Calculated properties

WC gives monoclinic CdInS₂Cl [P2/m, No. 10] an average volume per atom of 23.5 Å^3/atom.
rigid-ion Morse (force field) gives orthorhombic barium metatitanate (remark: doubtful) an average volume per atom of 12.8 Å^3/atom. When it is measured, the volume is 12.87 Å³/atom (diffraction).
MACE-MPA-0 (machine-learned potential) gives HfV2TiSi8 [Cm] an average volume per atom of 14.1 Å^3/atom.
SevenNet-l3i5 (machine-learned potential) gives α-Ta5Si3 [I4/mcm] an average volume per atom of 16.1 Å^3/atom. As measured, it has a volume of 15.76 Å³/atom (diffraction).
PET-OMAD-S (machine-learned potential) gives GeSi2N4 [P21/m] (+2.4% uniaxial strain along [001]) an average volume per atom of 11.2 Å^3/atom.
PBEsol predicts that Pb2SnHf3O9 [P-3m1] has an average volume per atom of 14.0 Å^3/atom.
PBEsol predicts that Cu3Au-type Pt₃In has an average volume per atom of 15.9 Å^3/atom. Measurements on it find a volume of 15.86 Å³/atom (diffraction).
PET-MAD-S 1.6 (machine-learned potential) gives monoclinic hafnium tungsten titanium oxide (Hf₂WTiO₈) [C2/m, No. 12] (+0.8% (010) biaxial strain) an average volume per atom of 11.9 Å^3/atom.
r2SCAN gives tetragonal CsCdIBr₂ [P4/mmm, No. 123] an average volume per atom of 37.0 Å^3/atom.
PBE+D3(BJ) gives 1T-platinum(IV) selenide [P3̄m1, No. 164] (+1.5% (0001) biaxial strain) an average volume per atom of 19.9 Å^3/atom. Measurements on unstrained PtSe2 (P-3m1) find a volume of 20.18 Å³/atom (diffraction).
MACE-MPA-0 (machine-learned potential) gives orthorhombic zirconium titanium nitride (ZrTi₂N₃) [Immm, No. 71] an average volume per atom of 10.6 Å^3/atom.
PBE gives trigonal Si₂CGe [P3m1, No. 156] an average volume per atom of 15.5 Å^3/atom.